Calculated properties

Ag2In2Se3S (C2) / DFT-PBEsol / enthalpy of formation: -0.39 eV per atom
CaMgGa2 (Fm-3m) / MS0 / enthalpy of formation: -0.31 eV per atom
HfCuZn (P-6m2) / hybrid DFT (HSE06) (remark: doubtful: it includes the strain energy of another functional's geometry) / enthalpy of formation: -0.10 eV per atom
Sc2AsTe (R-3m) / LAK / enthalpy of formation: -1.31 eV per atom
WAsO4 (Amm2) / DFT-PBEsol / enthalpy of formation: -1.65 eV per atom
Y3Sc2InN6 (C2/m) / PET-MAD-S 1.6 (machine-learned potential) / enthalpy of formation: -1.69 eV per atom
W4TeSe7 (Cm) / r²SCAN+rVV10 / enthalpy of formation: -0.54 eV per atom
SrMg3O4 (Pm-3m) / OFR2 / enthalpy of formation: -2.43 eV per atom
Sc2InYN4 (Cmmm) / hybrid DFT (HSE06) (remark: doubtful: it includes the strain energy of another functional's geometry) / enthalpy of formation: -1.42 eV per atom
In3GaTe2Se2 (Cm) / rVV10 / enthalpy of formation: -0.37 eV per atom
Hg3SSe2 (C2/c) / rev-vdW-DF2 (remark: doubtful: it includes the strain energy of another functional's geometry) / enthalpy of formation: -0.13 eV per atom
ordered Zr0.25Hf0.75N (I4/mmm) / PET-MAD-S 1.6 (machine-learned potential) / enthalpy of formation: -1.93 eV per atom
Ga4P3N (R3m) / DFT-PBEsol / enthalpy of formation: -0.27 eV per atom
Rb2TeSOF4 (Cm) / SevenNet-l3i5+D3(BJ) (machine-learned potential) / enthalpy of formation: -1.95 eV per atom
ZrIr2In (Fm-3m) / TM / enthalpy of formation: -0.56 eV per atom
AgCuIn2S4 (I-4) / MACE-MPA-0 (machine-learned potential) / enthalpy of formation: -0.46 eV per atom
HfZr2PtS8 (C2/m) / DFT-PBEsol / enthalpy of formation: -1.22 eV per atom
CaSF (C2/m) / hybrid DFT (HSE06) / enthalpy of formation: -2.75 eV per atom
PtPd2Si2 (P4/mbm) / MACE-MPA-0 (machine-learned potential) / enthalpy of formation: -0.47 eV per atom
Nb3Zn (Pm-3m) / PET-OMat-S (machine-learned potential) / enthalpy of formation: 0.02 eV per atom
ScGaAl2N4 (P4mm) / MS0 / enthalpy of formation: -1.12 eV per atom
Cd2Sn3O8 (C2/m) / vdW-DF2 / enthalpy of formation: -1.53 eV per atom
La6SbAs3Se2 (C2) / DFT-PBEsol / enthalpy of formation: -1.69 eV per atom
LaGa2 (P6/mmm) / OFR2 / enthalpy of formation: -0.79 eV per atom [experiment: formation enthalpy -207 kJ/mol (298.15 K, liquid gallium solution calorimetry)]